Computed values

GGA-PBEsol predicts that the neutral copper interstitial in β-Ge$_3$N$_4$ (#176) (28 atoms/cell) has a maximum atomic displacement in the host lattice of 0.416 Å. r²SCAN predicts that a sheet of Hf2TiSe6 (R-3) (1 layer) has a computed band gap of 0.32 eV. LDA predicts that orthorhombic KAlSb$_4$ (#62) has a computed HOMO-LUMO gap of 0.136 eV. HSE predicts that MgZnO2 (P3m1) has a computed maximum gap around the Fermi energy of 3.394 eV and a computed HOMO-LUMO gap of 3.394 eV. In experiments on MgZnO2 (alloy, P63mc), the band gap is 4.5 eV (film). GGA-PBE gives Ta2ZrN3 (P-62m) a volume of 11.9 Å³ per atom. r2SCAN+D3(BJ) predicts that monoclinic ordered Sn$_{0.25}$Si$_{0.75}$O$_2$ (#5) (remark: doubtful) has a direction-averaged hole mass m$_h$ (harmonic mean) of 4.031 m0. SevenNet-l3i5 (machine-learned potential) predicts that manganese substituting for tantalum in rhombohedral ordered Ta$_{0.5}$Nb$_{0.5}$C (#166) (substitution level 1/7) has a substitutional energy of 2.38 eV. GGA-PBEsol predicts that an ultrathin sheet of rhombohedral ZrBr (#166) (1L nanosheet) (remark: doubtful) has a work function of 3.52 eV. GGA-PBEsol gives the neutral nitrogen interstitial in monoclinic Ti$_3$TaAl$_8$ (#8) (24 atoms/cell) a density of states within about 0.4 eV of the Fermi energy of 0.472 states/eV per atom. GGA-PBEsol gives ilmenite CdSnO$_3$ (0001) (15.0 Å thin film) a surface energy of 0.59 J/m^2. r²SCAN predicts that monoclinic Cs$_2$AuCuO$_2$ (010) (#12) (8.7 Å thin film) has an E$_{vac}$ − E$_{VBM}$ of 2.46 eV. GGA-PBEsol predicts that rhombohedral AlIn$_3$AsSb$_3$ (#160) has a bulk elastic modulus of 47 GPa. MACE-MPA-0 (machine-learned potential) predicts that SrFePdGe2 (I-4m2) has a ΔH$_f$ of -0.48 eV per atom. LDA gives the (110) surface of CuTe (Fm-3m) (5.7 Å film) a work function of 4.95 eV. GGA-PBEsol gives B2 FeRh (110) (#221) (6.3 Å thin film) a density of states within about 0.2 eV of the Fermi energy of 0.890 states/eV per atom, a spin polarization around the Fermi energy of -44.01 % and a maximum local spin moment of 3.153 μB. GGA-PBE predicts that the (010) surface of H-LaBO3 (P21/m) (5.1 Å film) has an electron affinity χ of 3.03 eV. GGA-PBE gives tetragonal ordered Ti$_{0.5}$Zr$_{0.5}$O$_2$ (100) (#113) (9.5 Å thin film) an E$_{vac}$ − E$_{VBM}$ of 7.43 eV. GGA-PBE predicts that tetragonal ZrO$_2$ (#137) has a computed maximum gap around the Fermi energy of 4.077 eV and a computed HOMO-LUMO gap of 4.077 eV. As measured, it has a band gap of 5.8 eV (tetragonal). EAM (force field) predicts that rhombohedral CuAl$_7$ (11-20) (#166) (7.1 Å thin film) has a surface energy of 1.12 J/m^2. rev-vdW-DF2 gives an ultrathin sheet of monoclinic ordered GeS$_{0.5}$Se$_{0.5}$ (#11) (2-layer slab) an average nearest-neighbour interatomic distance of 2.477 Å, a height difference Δz between the highest and lowest atoms of 8.165 Å and an average interlayer spacing of 5.489 Å. optB88-vdW gives β-Nb2C (P-31m) a density of states within about 0.4 eV of the Fermi energy of 0.505 states/eV per atom. GGA-PBEsol predicts that AuInSn (R-3m) has a bulk elastic modulus of 75 GPa. PBE+D3(BJ) gives a neutral Ga interstitial in In3GaSe4 (P3m1) (32-atom cell) a computed maximum gap around the Fermi energy of 0.512 eV and a computed HOMO-LUMO gap of 0.000 eV. HSE06@PBE predicts that orthorhombic HfGeTe$_4$ (110) (#36) (11.5 Å thin film) has a computed direct band gap of 1.075 eV. vdW-DF-cx predicts that the (001) surface of PtNi2 (P2/m) (18.8 Å film) has a work function of 5.37 eV. r²SCAN gives orthorhombic BiSbSe$_3$ (100) (#62) (5.8 Å thin film) (remark: doubtful: it includes the strain energy of another functional's geometry) a surface energy of 0.08 J/m^2. TPSS gives antimony substituting for tin in cubic ordered Sn$_{0.375}$Si$_{0.125}$Ge$_{0.5}$ (#215) (substitution level 1/12) (remark: doubtful) a density of states within about 0.4 eV of the Fermi energy of 0.143 states/eV per atom. optB88-vdW predicts that rhombohedral ZnSiN$_2$ (11-20) (#160) (9.2 Å thin film) has an E$_{vac}$ − E$_{VBM}$ of 5.61 eV. GGA-PBEsol gives a neutral sodium vacancy in tetragonal NaH (#139) (32-atom supercell at +0.5% equibiaxial strain parallel to (001), H-rich growth conditions) a formation energy of 2.63 eV. GGA-PBE gives trigonal InGaAlN$_3$ (#156) (remark: doubtful) a direction-averaged hole mass m$_h$ (harmonic mean) of 0.367 m0. r²SCAN predicts that monoclinic Hf$_3$VO$_8$ (#8) has a volume of 13.7 Å³ per atom. HSE gives the (10-10) surface of cinnabar (HgS) (P3221) (4.8 Å film) (remark: doubtful: a label or description may not fit the structure that was computed) an E$_{vac}$ − E$_{VBM}$ of 6.55 eV. In the lab, HgS (phase not stated) shows an ionisation energy of 5.9 eV (photoelectric threshold).